DFT results

With DFT (PBEsol), we obtain for a thin (100)-oriented layer of BaAuNiSn2 (film thickness ~9 Å, plane indexed on the ordered lattice) a cell parameter a of 4.687 angstrom, a unit-cell parameter b of 10.51 angstrom, an avg. NN distance r_NN of 2.756 angstrom and a height difference Δz between the highest and lowest atoms of 7.515 angstrom.
Calculations on Pb on the Al site (next to 3 C) in Al6C3N2 [No. 166] (1 out of 18) with r2SCAN meta-GGA yield a cell parameter a of 3.293 angstrom, a lattice parameter c of 40.58 angstrom, a mean dopant–neighbour distance over the 3 closest atoms of 2.122 angstrom and an atomic volume change ΔΩ/Ω_0 of 3.106 %.
Calculations on LiNbO3-type ZnTiO3 [R3c] with HSE06 hybrid DFT yield a cell parameter a of 5.081 angstrom and a lattice parameter c of 13.73 angstrom. Experimentally, it has a = 5.095, c = 13.718 Å (powder X-ray diffraction).
With DFT (PBEsol), we obtain for BaUTe4 [C2/m] a cell parameter a of 15.98 angstrom, a unit-cell parameter b of 6.245 angstrom, a lattice parameter c of 10.23 angstrom, a D_calc of 7.499 g/cm^3, an avg. NN distance r_NN of 3.099 angstrom and a ∠(a, c) of the conventional cell of 129.8 °. As measured, BaUTe4 (C2/m) has b = 6.304 Å (100 K, X-ray diffraction, on the paper's own axes).